First-principles data

r2SCAN gives ZrAlNi6 [P4/mmm] (on the lattice of ZrCoNi6) an elastic constant C33 of 276.4 GPa, an elastic constant C44 of 126.5 GPa, a Poisson's ratio (Hill average) of 0.315, a longitudinal speed of sound in a polycrystal of 6.160 km/s, a transverse speed of sound in a polycrystal of 3.202 km/s and an elastic Debye temperature of 468.8 K.

PET-OMAD-S+D3(BJ) (machine-learned potential) gives C2H5N3O3 [Cc] (at 3 GPa) a volume of 7.1 Å³/atom. As measured, C2H5N3O3 (Cc) at ambient pressure has a volume of 8.42 Å³/atom (77 K, diffraction).

HSE06+D3 predicts that monoclinic C2H6Hg [P2_1/c, monoclinic] (+3.38% shear strain between [001] and [010]) has a calculated smallest direct gap of 5.346 eV, an energy relative to the unstrained cell of 0.200 meV/atom and a shear stress of 0.177 GPa.

HSE06 predicts that tetragonal RhRb2CsO4 [I-4m2, tetragonal] (-2% uniaxial strain along [001]) has a calculated band gap of 1.30 eV.

MACE-MPA-0 (machine-learned potential) predicts that CsSbN2 [Fd-3m] (at 2 GPa) has a volume of 22.2 Å³/atom.

r²SCAN+rVV10 predicts that Mg4Ir8Al3Si [Pm-3m] has an energy of formation of -0.72 eV/atom.

HSE06 gives orthorhombic HgCu2SiO4 [Pmn2_1, orthorhombic] (-1.5% uniaxial strain along [010]) a calculated band gap of 0.24 eV.

TASK predicts that cubic NiSr3O4 [Pm-3m, cubic] (on the lattice of Sr3PbO4) has a net moment of 0.25 μB/atom.

LDA predicts that monoclinic Pt2SnWS8 [C2/m, monoclinic] (remark: doubtful: it includes the strain energy of another functional's geometry) has an energy of formation of -0.46 eV/atom.

MS-B86bl predicts that tetragonal In3Co2Mn [P4/mmm, tetragonal] has a density of states within about 0.2 eV of the Fermi level of 0.581 states/eV per atom, a spin polarisation near the Fermi level of -23.29 % and a largest spin moment on one atom of 3.329 μB.

PBEsol gives rhombohedral In2Pt2Mg3 [R-3m, rhombohedral] (on the lattice of Mg3Ni2In2) a density of states within about 0.2 eV of the Fermi level of 0.271 states/eV per atom, a shear modulus (Hill average) of 35.93 GPa, a Young's modulus (Hill average) of 99.11 GPa, an elastic constant C11 of 238.6 GPa, an elastic constant C12 of 187.1 GPa and an elastic constant C13 of 67.07 GPa.

HSE06 gives orthorhombic Si2CN4 [Aea2, orthorhombic] a calculated smallest direct gap of 5.874 eV.

LDA gives tetragonal Pt2Co3Si5 [P4/mmm, tetragonal] (remark: doubtful: it includes the strain energy of another functional's geometry) an energy of formation of -0.41 eV/atom.

AM05 predicts that monoclinic Cd6S2SeTe3 [Cm, monoclinic] (+2% biaxial strain in the (001) plane) has a calculated smallest direct gap of 0.475 eV.

r2SCAN gives hexagonal VRbBr3 [P6_3/mmc, hexagonal] an energy of formation of -1.70 eV/atom.

r²SCAN+D3(BJ) gives orthorhombic C4H12Si [Pnma, orthorhombic] (at 6 GPa) a calculated band gap of 7.02 eV.

r²SCAN+SOC gives Sc2Ag2Cu2InGa [P-4m2] an energy of formation of -0.32 eV/atom.

PBEsol+D3(BJ) gives orthorhombic GaBaBO4 [Pnma, orthorhombic] (remark: doubtful: it includes the strain energy of another functional's geometry) an energy of formation of -2.52 eV/atom.

HSE06 gives MnBr3 [R-3] (spins ferromagnetic) a largest spin moment on one atom of 4.077 μB.

LDA gives ferruccite (NaBF4) [Cmcm, orthorhombic] a volume of 11.0 Å³/atom. Experiment gives it a volume of 12.11 Å³/atom (diffraction).

PBEsol gives rhombohedral VSrF6 [R-3m, rhombohedral] (spins alternating (10-10) planes) a net moment of 0.00 μB/atom.

PBEsol predicts that cubic SnNi2U has an elastic constant C44 of 42.31 GPa, a Poisson's ratio (Hill average) of 0.356, a longitudinal speed of sound in a polycrystal of 4.378 km/s, a transverse speed of sound in a polycrystal of 2.068 km/s and an elastic Debye temperature of 273.7 K.

r2SCAN predicts that fluorite-type SiO2 has a volume of 7.8 Å³/atom. As measured, SiO2 (P3121) has a volume of 12.58 Å³/atom (diffraction).

HSE06 gives rhombohedral ErCsS2 [R-3m, rhombohedral] a volume of 28.7 Å³/atom.

HSE06 gives orthorhombic Ir2Ti [Cmmm, orthorhombic] an elastic Debye temperature of 412.6 K.

LDA predicts that monoclinic SnGe2Br6 [C2/m, monoclinic] (remark: doubtful) has a hole mass (harmonic mean over directions) of 1.059 m_e.

PET-OMat-S (machine-learned potential) predicts that monoclinic SnAgAs [C2, monoclinic] has an energy of formation of 0.09 eV/atom.

vdW-DF-cx predicts that trigonal MnCs2F6 [P-3m1, trigonal] (-2% biaxial strain in the (0001) plane) has a largest spin moment on one atom of 2.613 μB.

PBEsol predicts that rhombohedral SnPb6STe6 [R3m, rhombohedral] (remark: doubtful) has a mean electron mass of 0.12 m_e.

SevenNet-0 (machine-learned potential) gives trigonal Co10WNb [P312, trigonal] (at 3 GPa) a volume of 11.5 Å³/atom.

r²SCAN+D3(BJ) predicts that CdS [R-3m] has a volume of 24.5 Å³/atom. Measurements on CdS (F-43m) find a volume of 24.81 Å³/atom (diffraction).

CHGNet 0.3.0 (machine-learned potential) predicts that trigonal RuK2F6 [P-3m1, trigonal] has a shear modulus (Hill average) of 6.49 GPa, a Young's modulus (Hill average) of 17.56 GPa, an elastic constant C11 of 40.28 GPa, an elastic constant C12 of 17.25 GPa, an elastic constant C13 of 12.34 GPa and an elastic constant C33 of 23.63 GPa.